{"formula": "GeSi₂O₆", "sg": "C222, orthorhombic", "case": "on the lattice of SnSi2O6", "xc": "PBE0", "computed band gap [eV]": 6.39}
{"formula": "AgLiClBr", "sg": "P3m1", "case": "+3% biaxial strain in the (10-10) plane", "xc": "HSE06@PBE", "computed band gap [eV]": 3.32}
{"formula": "YLa₃O₆", "sg": "P3m1, trigonal", "xc": "DFT (PBE)", "computed band gap [eV]": 3.94}
{"formula": "Al₂In₂As₃P", "sg": "Pmm2, orthorhombic", "xc": "DFT (r2SCAN)", "computed band gap [eV]": 1.40}
{"formula": "GaB₅N₃Sb₃", "sg": "C2, monoclinic", "case": "at 6 GPa", "xc": "PBE+D3(BJ)", "computed band gap [eV]": 0.00}
{"formula": "fcc nickel", "case": "+0.8% biaxial strain in the (111) plane", "xc": "DFT (PBE)", "computed band gap [eV]": 0.00, "experimental value": "unstrained Ni (Fm-3m): band gap = 0 eV (a metal, no gap)"}
{"formula": "Ti₂ZrBa₃O₉", "sg": "P4/mmm, tetragonal", "xc": "DFT-LDA", "computed band gap [eV]": 1.72}
{"formula": "zinc-blende GaN", "sg": "F-43m", "xc": "PBE+D3(BJ)", "computed band gap [eV]": 1.84, "experimental value": "band gap = 3.3 eV (zincblende, 0 K, direct)"}
{"formula": "NbTaAg₂O₆", "sg": "R3̄, rhombohedral", "xc": "DFT-LDA", "computed band gap [eV]": 1.27}
{"formula": "NbTaAl₂O₈", "sg": "Cm, monoclinic", "case": "+2.4% biaxial strain in the (010) plane", "xc": "HSE06@PBE", "computed band gap [eV]": 5.73}
{"formula": "ZnCd₂Cl₆", "case": "nanosheet", "xc": "PBE+D3(BJ)", "computed band gap [eV]": 4.27}
{"formula": "LiNiPO4", "sg": "Pnma", "xc": "HSEsol", "remark": "not the ground state", "computed band gap [eV]": 4.96, "experimental value": "optical gap = 5.1 eV (powder, main absorption edge in diffuse reflectance)"}
{"formula": "As2SeS2", "case": "sheet, +2% biaxial strain in its plane", "xc": "RPBE", "computed band gap [eV]": 2.07}
{"formula": "HfSiO₄ (hafnium orthosilicate)", "sg": "I4₁md, tetragonal", "case": "at 15 GPa", "xc": "HSE06@PBE", "computed band gap [eV]": 5.41, "experimental value": "HfSiO4 (amorphous) at ambient pressure: band gap = 6.0 eV"}
{"formula": "PdNiSi4", "sg": "R-3m", "xc": "optB86b-vdW", "computed band gap [eV]": 0.00}
{"formula": "Zn₂LiNa₃S₄", "sg": "Imm2, orthorhombic", "case": "at 20 GPa", "xc": "DFT-LDA", "computed band gap [eV]": 1.83}
{"formula": "RuCo4Si10", "sg": "R-3m", "case": "-1.5% uniaxial strain along [0001]", "xc": "DFT-LDA", "computed band gap [eV]": 0.00}
{"formula": "GaIn₅As₆", "sg": "P4̄m2, tetragonal", "xc": "DFT (r2SCAN)", "remark": "doubtful: the gap is so narrow that the bands may be crossed or inverted", "computed band gap [eV]": 0.12}
{"formula": "Ag₅Cl₄Br", "sg": "C2/m, monoclinic", "case": "-3% biaxial strain in the (001) plane", "xc": "DFT (PBEsol)", "computed band gap [eV]": 0.53}
{"formula": "CuInS2", "case": "sheet", "xc": "HSEsol", "computed band gap [eV]": 2.35}
{"formula": "calcite-type aluminum orthoborate", "sg": "R3̄c, rhombohedral", "case": "+3% biaxial strain in the (0001) plane", "xc": "DFT (PBEsol)", "computed band gap [eV]": 5.58}
{"formula": "TiO₂ (titania)", "sg": "P2₁/c, monoclinic", "case": "on the lattice of HfO2", "xc": "DFT-LDA", "computed band gap [eV]": 2.53, "experimental value": "TiO2 (TiO2(B)): band gap = 3.0 eV (n-type)"}
{"formula": "SnPd₃", "sg": "Pmmn, orthorhombic", "case": "on the lattice of Ag3Sn", "xc": "DFT-LDA", "computed band gap [eV]": 0.00}
{"formula": "WSTe", "sg": "Cm, monoclinic", "case": "-0.8% uniaxial strain along [100]", "xc": "r²SCAN+D3(BJ)", "computed band gap [eV]": 0.96}